DFT results

According to PBE+D3(BJ), GaBNAs (P-6m2) (pressurized to 1 GPa) has a calculated E_g (direct) of 0.606 eV.
According to DFT-PBE, SnSi3O8 (C2) (-2% biaxial strain in the (001) plane) has a unit-cell edge length a of 7.187 Å, a length of lattice vector b of 7.157 Å, a c-axis lattice parameter of 7.362 Å, a theoretical density of 2.903 g cm⁻³, a mean distance to the closest neighbouring atom of 1.658 Å and a shortest bond length from Si to its first coordination sphere of 1.623 Å.
At the DFT-PBEsol level, L10 PtNi (P4/mmm) (pressurized to 4 GPa) shows a unit-cell edge length a of 2.669 Å, a c-axis lattice parameter of 3.523 Å, a theoretical density of 16.79 g cm⁻³, a mean distance to the closest neighbouring atom of 2.582 Å, a shortest bond length from Ni to its first coordination sphere of 2.582 Å and a longest Ni bond length in the first coordination shell of 2.669 Å.
At the PW91 level, In6P3As2Sb (P3m1) shows a mean atomic volume of 29.5 Å³ per atom.
According to DFT (LDA), SnSiGe2 (Cm) (+1% uniaxial strain along [100]) has an energy difference ΔE with respect to the unstrained lattice of 0.844 meV per atom and a σ (uniaxial, tension positive) of 1.188 GPa.
According to PBE+U, KMgCrF6 (Imma) has a mean atomic volume of 15.4 Å³ per atom.
At the PET-OMAD-S+D3(BJ) (machine-learned potential) level, In3GaSe2S2 (P3m1) (-4.5% equibiaxial strain in (0001), other strain components zero) shows an energy difference ΔE with respect to the unstrained lattice of 37.60 meV per atom and a mean in-plane normal stress in the tension-positive convention of -5.897 GPa.
According to DFT-PBEsol, Ga4SbP3As2 (Cm) ((001) plane strained biaxially by -1%) has a unit-cell edge length a of 12.62 Å, a length of lattice vector b of 3.909 Å, a c-axis lattice parameter of 10.35 Å, a theoretical density of 4.759 g cm⁻³, a mean distance to the closest neighbouring atom of 2.404 Å and a shortest bond length from Ga to its first coordination sphere of 2.338 Å.
At the HSE06@PBE level, MgLu2O4 (I4/mmm) (pressurized to 6 GPa) shows a calculated E_gap of 5.25 eV.
At the AM05 level, MnCoTe2 (Pmma) (remark: doubtful: it includes the strain energy of another functional's geometry) shows an enthalpy of formation of 0.12 eV/atom.
According to DFT-r2SCAN, In2AlGaP3As (Amm2) has a unit-cell edge length a of 4.052 Å, a length of lattice vector b of 8.073 Å, a c-axis lattice parameter of 11.50 Å, a theoretical density of 4.362 g cm⁻³ and a mean distance to the closest neighbouring atom of 2.437 Å.
According to HSE06@PBE, Cd6S5Se (Cm) ((001) plane strained biaxially by +1%) has a calculated E_gap of 1.90 eV.
According to DFT-r2SCAN, CuPt-ordered InGaSb2 (R3m) has a theoretical density of 5.543 g cm⁻³, a mean distance to the closest neighbouring atom of 2.706 Å, a unit-cell edge length a of 4.488 Å, a c-axis lattice parameter of 22.05 Å and an average nearest-neighbor distance at the 4-coordinate Sb site of 2.752 Å.
At the DFT-PBEsol level, GaAlNP (P3m1) shows an enthalpy of formation of -0.41 eV/atom.
According to SevenNet-l3i5+D3(BJ) (machine-learned potential), Sn3S5Se (P3m1) has a lowest zone-centre optic mode frequency (negative when imaginary) of 22.69 1/cm.
At the revTPSS level, ordered Mg0.5Zn0.5S (P4/mmm) shows a DOS near E_F (about ±0.2 eV) of 0.115 states/eV per atom.
At the MACE-MPA-0 (machine-learned potential) level, GeCO4 (P4/nbm) (remark: without LO-TO splitting) shows a maximum zone-center phonon frequency (no LO-TO splitting) of 896 1/cm.
According to DFT-PBE, KBiNb2O6 (P4/mmm) (pressurized to 2.5 GPa) has a unit-cell edge length a of 4.018 Å, a c-axis lattice parameter of 8.119 Å, a theoretical density of 6.713 g cm⁻³, a mean distance to the closest neighbouring atom of 2.174 Å, a shortest bond length from Bi to its first coordination sphere of 2.836 Å and a longest Bi bond length in the first coordination shell of 2.841 Å.
At the RPBE level, MgZnO2 (R-3m) (-2% biaxial strain in the (0001) plane) shows a calculated E_gap of 2.23 eV. Experiment gives MgZnO2 (alloy, P63mc) a band gap of 4.5 eV (film).
At the DFT-PBEsol level, Al5AsSb4 (R3m) shows a mean atomic volume of 28.0 Å³ per atom.
According to LAK, RbYOTe (Pmm2) has a calculated E_g (direct) of 0.359 eV.
At the GFN1-xTB (tight binding) level, a two-dimensional crystal of Mo3Se5S (biaxial in-plane strain ε = +0.75%) shows an energy difference ΔE with respect to the unstrained lattice of 1.099 meV per atom and an average in-plane stress σ_2D (+ tensile, − compressive) of 0.711 N/m.
At the PBE+D3(BJ) level, TiPtS4 (P2/m) shows a mean atomic volume of 18.2 Å³ per atom.
According to DFT-PBEsol, ordered CdS0.5Se0.5 (P3m1) ((0001) plane strained biaxially by +2.25%) has a unit-cell edge length a of 4.310 Å, a c-axis lattice parameter of 6.743 Å, a theoretical density of 5.141 g cm⁻³, a mean distance to the closest neighbouring atom of 2.573 Å, a shortest bond length from Cd to its first coordination sphere of 2.539 Å and a longest Cd bond length in the first coordination shell of 2.654 Å.